DFT results

TeBiBr (space group P3m1) / r2SCAN+D3(BJ) (remark: without LO-TO splitting) / highest Γ-point phonon frequency 162 1/cm [observed: highest zone-centre phonon 152 cm⁻¹ (ambient-pressure layered phase, BiTeI type, single crystal, 300 K, Raman spectroscopy)]
Hf2CrN (space group P-3m1) / PBEsol+DMFT / maximum long-time d-shell magnetic moment in the paramagnetic phase 2.758 Bohr magnetons / instantaneous d-shell moment (maximum over sites) 3.272 Bohr magnetons
Zn3Sc2Os (space group P4/mmm), at the lattice parameters of Mg3Sc2Os / SevenNet-0 (machine-learned potential) / lowest optical-branch frequency at the BZ center (negative for an imaginary mode) 10.33 1/cm
BaAg2SiS3Se (space group Cm) / PBEsol / conduction-band effective mass 0.20 m0